DFT results

Q: What does DFT (PBEsol) give for yttrium lutetium vanadium oxide (YLuV₂O₈) (I-4, no. 82)?
A: The formation energy is -3.04 eV/atom.

Task: estimate the HSE06 hybrid DFT result for Ca2AgInTe4 (I-42m).
Answer: electron effective mass 0.21 mₑ

Q: What does MACE-MPA-0 (machine-learned potential) give for lead aluminum niobium oxide (Pb₂AlNbO₆) (P4/mmm, no. 123)?
A: The bulk modulus B_0 is 166 GPa.

Q: What does r2SCAN meta-GGA give for MgGeP₂ (I-42d, no. 122) (+2% (100) biaxial strain)?
A: The atomic volume is 22.5 Å³ per atom.

Task: estimate the HSE06 hybrid DFT result for Nb₂Mn intermetallic (I4/mcm, no. 140).
Answer: net spin moment 0.54 μ_B/atom

Task: estimate the DFT-LDA result for Mg₂SiO₄ (P-3m1, no. 164) (remark: doubtful: it includes the strain energy of another functional's geometry).
Answer: formation energy -3.15 eV/atom
In the lab, Mg2SiO4 (Pnma) shows a formation enthalpy of -2177 kJ/mol, or -3.223 eV/atom (298 K, Kubaschewski's thermochemical tables).

Task: estimate the HSE06+D3(BJ) result for In₂Ga₂S₃Se (Cm, no. 8) (+1% (100) biaxial strain).
Answer: computed band gap 1.61 eV

Task: estimate the optB86b-vdW result for TaTi₂Ni₆Al₃ intermetallic (Immm, no. 71).
Answer: average DOS within approximately ±0.4 eV of the Fermi level 0.746 states/eV per atom

Q: What does r2SCAN+rVV10 give for tantalum zinc silicide (TaZnSi₂) (P4/mmm, no. 123) (in the unit cell of TaZnAl₂) (remark: doubtful)?
A: The average v_F is 5.737 10⁵ m/s.

Q: What does DFT-LDA give for V2SnPtS8 (P3m1)?
A: The computed band gap is 0.00 eV.

Q: What does SCAN give for Mg₃Se₂Te (I-4m2, no. 119)?
A: The formation energy is -1.28 eV/atom.

Task: estimate the DFT (PBEsol) result for Sc3SiC (Pm-3m).
Answer: formation energy -0.75 eV/atom

Task: estimate the r2SCAN meta-GGA result for calcium tin telluride (CaSn₂Te₃) (P-3m1, no. 164).
Answer: atomic volume 32.8 Å³ per atom

Q: What does MS-PBEl give for rubidium lithium zirconium fluoride (RbLiZrF₆) (P312, no. 149)?
A: The formation energy is -3.35 eV/atom.

Task: estimate the r2SCAN meta-GGA result for lanthanum platinum germanide (LaPtGe₃) (I4mm, no. 107) (+1.5% [001] uniaxial strain).
Answer: lowest Γ-point phonon frequency excluding acoustic modes (imaginary reported as negative) 76.59 cm^-1

Task: estimate the DFT (PBEsol) result for Ti₃CoIr₂Al₆ intermetallic (Cmmm, no. 65) (at 5 GPa).
Answer: average DOS within approximately ±0.4 eV of the Fermi level 0.641 states/eV per atom

Q: What does DFT (PBEsol) give for SrPdBr6 (R-3)?
A: The electron effective mass is 1.60 mₑ.

Q: What does r2SCAN meta-GGA give for vanadium manganese indium carbide (VMn₃In₂C₂) (P3m1, no. 156)?
A: The computed band gap is 0.00 eV.

Task: estimate the HSE06 hybrid DFT result for ZrMo2O8 (Pmn21) (+2% uniaxial strain along [001]).
Answer: computed minimum vertical band gap 4.795 eV

Q: What does HSE03 give for CuAuSn intermetallic (R-3m, no. 166)?
A: The computed band gap is 0.00 eV.

Q: What does BLYP give for Mn₃FeNi₂ intermetallic (P4/mmm, no. 123) (under biaxial strain of +3% in the (110) plane, other dimensions fixed) (remark: doubtful: the cells may be in different spin or electronic states, so their differences needn't come from the stated change)?
A: The net spin moment is 2.36 μ_B/atom.

Q: What does r2SCAN meta-GGA give for CdPb₃S₃Se (Pmmm, no. 47)?
A: The formation energy is -0.66 eV/atom.

Q: What does DFT-LDA give for aluminum lead oxide (AlPbO₃) (P-31m, no. 162)?
A: The formation energy is -2.15 eV/atom.

Q: What does MACE-MPA-0 (machine-learned potential) give for PdAuNiSn intermetallic (P3m1, no. 156)?
A: The single-crystal elastic constant C44 is 19.92 GPa and the Poisson's ratio ν_H in the Hill approximation is 0.418.